Simulation summary

tetragonal Cu2MnSnS4 (space group I-42m), at the lattice parameters of Cu2MnSnSe4 by PBEsol => net magnetization 0.62 μB/atom; vs expt.: unstrained Cu2MnSnS4 (I-42m): saturation moment per atom 0.5875 μB (in a saturating field, 1.4 K, vibrating-sample magnetometry)
LaPbAlTiO6 (space group P42/mmc), -1% biaxial strain in the (001) plane by mBJ (remark: doubtful: the result may have an error that comes from the set-up or the analysis) => conduction-band effective mass 1.81 mₑ
trigonal Al3BiAsSb (space group P3m1) by PBEsol => formation energy per atom -0.10 eV per atom
rhombohedral Bi4Te2Se (space group R-3m), +0.8% uniaxial strain parallel to [1-100] by PET-OMAD-S+D3(BJ) (machine-learned potential) => lowest zone-center optical phonon frequency (negative if imaginary) 37.70 1/cm